According to r²SCAN+rVV10, Pb-site Sb in dugganite-type Pb₃Zn₃V₂TeO₁₄ (substituted fraction x = 1/6) has a net spin moment of the cell of 1 μB and a largest spin moment on one atom of 0.147 μB.
Measurements on YVO4 (I41/amd) find a C44 of 48.3 GPa. Measurements on YVO4 (I41/amd) find a Poisson's ratio of 0.33 (single crystal, Nd-doped). At the r2SCAN level, wakefieldite (YVO₄) shows an elastic constant C44 of 49.98 GPa, a Poisson's ratio (Hill average) of 0.332, a longitudinal speed of sound in a polycrystal of 7.078 km/s, a transverse speed of sound in a polycrystal of 3.551 km/s and an elastic Debye temperature of 500.0 K.
At the LDA level, a neutral Se-on-Hg antisite in Tl2HgSe2 (space group P21/c) (30-atom cell, from the pure elements) (remark: doubtful: it includes the strain energy of another functional's geometry) shows a formation energy of 1.22 eV.
According to r2SCAN, D03 V₃Al has a formation energy of -0.15 eV per atom.
At the PBEsol level, N substituting for O (6-fold site) in Na4NpO5 (space group I4/m) (1 in 15) shows a net spin moment of the cell of 2 μB and a largest spin moment on one atom of 0.874 μB.
According to TM, Si-site Ga (site 2 of 2) in W₂TiSi₂C₅ (space group P3m1) (substituted fraction x = 1/8) (remark: doubtful: it includes the strain energy of another functional's geometry) has a substitution energy of 0.94 eV.
According to TM, I-site Se in Cs₂CaCl₂I₂ (space group I4/mmm) (substituted fraction x = 1/10) has a net spin moment of the cell of 1 μB and a largest spin moment on one atom of 0.505 μB.
At the HSE12s level, Zr-site Hf in Zr₃Ag₃S₈ (space group R3̄m) (substituted fraction x = 1/6) (remark: doubtful: the cells may differ in a second way, such as a distortion that only some of them made, so their differences needn't come from the stated change) shows a density of states within about 0.4 eV of the Fermi level of 0.209 states/eV per atom.
According to SOGGA, O substituting for C (site 1 of 2) in Ti6C3N2 (space group C2/m) (1 in 9) has a density of states within about 0.4 eV of the Fermi level of 0.336 states/eV per atom.
According to PBEsol, Br-site Se in Rb₂CuAuCl₂Br₄ (space group I4/mmm) (substituted fraction x = 1/12) has a net spin moment of the cell of 1 μB and a largest spin moment on one atom of 0.412 μB.
According to HSE06, the (112̄0) SrNiAl₂ surface (space group R3̄m) (d_slab = 10.4 Å) (remark: doubtful) has a density of states within about 0.2 eV of the Fermi level of 0.489 states/eV per atom.
At the HSE12 level, the (010) ordered InP₀.₅As₀.₅ surface (space group Cm) (d_slab = 4.2 Å) shows a theoretical smallest direct gap of 2.626 eV.
At the PET-OMat-S (machine-learned potential) level, SrRuGe₃ (space group P6₃/mmc) shows a volume of 19.9 Å³ per atom.
At the TASK level, CdZn₂HgSe₄ (space group I4̄) shows a hole mass (harmonic mean over directions) of 0.281 m_e.
According to r2SCAN, Rb₂LiAlF₆ (space group P3̄m1) has an electron effective mass of 0.53 electron masses.
According to PET-OMat-S (machine-learned potential), a neutral Mg-site vacancy (next to 1 Bi, 1 In and 10 Mg) in Mg₁₄InBi (space group P6̄m2) (48-atom cell, chemical potentials of the pure elements) has a formation energy of 0.53 eV.
At the r2SCAN level, Sc4Zr5 (space group I4/mmm) shows a formation energy of 0.03 eV per atom.
According to r2SCAN, the (112̄0) CaYSeS surface (space group R3m) (d_slab = 5.9 Å) has a mean distance to the nearest neighbour of 2.755 Å, a distance between the film's outermost nuclei of 4.255 Å and a shortest distance between two atoms of 2.680 Å.
According to r2SCAN, LuVO3 (space group Pnma) has a volume of 10.9 Å³ per atom.
According to PBEsol, the (001) TaPd₃ surface (space group Pmmn) (d_slab = 4.8 Å) has a work function of 5.05 eV.
In experiments on undoped Cu2CdSnS4 (stannite, I-42m), the band gap is 1.29 eV (direct). At the PBE0 level, Hg substituting for Cd in Cu2CdSnS4 (space group Pmn21) (1 in 4) shows a theoretical widest gap near the Fermi level of 1.837 eV and a theoretical gap between filled and empty levels of 1.837 eV.
At the LDA level, a neutral In-site vacancy in In₂TiO₅ (space group Cmcm) (48 atoms/cell) shows a net spin moment of the cell of 3 μB and a largest spin moment on one atom of 0.672 μB.
As measured, SrGe2 (Pnma) has a = 8.74, c = 11.24 Å (on the paper's own axes). At the HSE06 level, SrGe2 (space group Pnma) shows a lattice constant a of 8.804 Å, a lattice constant b of 6.595 Å and a lattice constant c of 11.23 Å.
At the HSE12s level, Ge₂Ga₂Bi₂SeS (space group Pm) (remark: doubtful: it includes the strain energy of another functional's geometry) shows an energy of mixing from GeGaBiSe and GeGaBiS in the P3m1 structure of -1.030 meV/atom.